DFT results

| formula | space group | theory | result | measured |
|---|---|---|---|---|
| ScAuGe | P6₃mc, no. 186 | MACE-MPA-0 (machine-learned potential) | cell volume per atom 18.9 Å³ per atom | volume = 18.34 Å³/atom (diffraction) |
| Y3BiO4Se2 | Amm2 | DFT-PBE | m_e* 0.92 m_0 | - |